Simulation summary

Au3 Ge1 Sr1 in I4mm by r2SCAN -> average volume per atom 22.3 Å³ per atom [experimental value: Au3 Ge1 Sr1 (P4/nmm): volume 21.61 Å³/atom (173 K, diffraction)]
ZrNBr in I-4m2 by r2SCAN+rVV10 -> average volume per atom 21.5 Å³ per atom [experimental value: ZrNBr (Pmmn): volume 21.37 Å³/atom (diffraction)]